Simulation summary

Au-Cu-Sn compound Au₂CuSn in Pmm2; r²SCAN+rVV10; mean density of states in a window of roughly ±0.2 eV centred on E_F 0.269 states/eV per atom
In₂Ga₂S₃Se in P3m1; PBE+D3(BJ); calculated smallest direct gap 0.774 eV
Zn₂PbGeO₆ in R3, at the lattice parameters of Zn₂SnGeO₆; GGA-PBEsol; average nearest-neighbor distance ⟨d_NN⟩ 1.930 Å; average distance from the Pb site to its 6 nearest neighbors 2.166 Å
sodium lithium tantalum oxide NaLiTa₂O₆ in R32; r2SCAN meta-GGA; hole effective mass m_h* harmonically averaged over directions 2.416 m_0
Ti-W-Ni compound TiWNi₂ in P4/mmm; MACE-MPA-0 (machine-learned potential); C44 92.91 GPa; Poisson's ratio ν_H in the Hill approximation 0.340; longitudinal sound speed in the polycrystalline material 5.164 km/s; transverse acoustic velocity v_T in polycrystalline form 2.544 km/s; Θ_D (elastic) 358.9 K
magnetite (iron(II,III) oxide), pressurized to 8 GPa; WC; mean density of states in a window of roughly ±0.4 eV centred on E_F 0.505 states/eV per atom; spin polarisation near the Fermi level -54.89 %; maximum site-projected spin moment 3.292 μB; vs measured: Fe3O4 (Fd-3m) at ambient pressure: ordered moment = 3.7 μB (powder, for Fe, 298 K, B (octahedral) site, room temperature uncertain)
α-cristobalite silica, +2.25% shear, axes [110] and [001]; r2SCAN meta-GGA (remark: without LO-TO splitting); ω_max(Γ) 1199 1/cm; vs measured: unstrained SiO2 (P41212): highest zone-centre phonon = 1196 cm⁻¹ (powder, infrared spectroscopy)
tantalum tungsten nitride Ta₄WN₅ in P6̄m2; GGA-PBEsol; volume 11 A^3/atom
GeP, sheet, -1.2% biaxial strain in its plane; PW91; electron affinity χ 3.8 eV
Sc-Nb-Ga compound ScNbGa₂ in Pmmm; RPBE; calculated E_gap 0.0 eV
Na-Eu-Ga compound NaEuGa₆ in P4/mmm; r²SCAN+D3(BJ); maximum site-projected spin moment 6.408 μB
Pb2ZrHfO6 in Amm2; MS2 (remark: doubtful: it includes the strain energy of another functional's geometry); formation enthalpy -2.7 eV atom⁻¹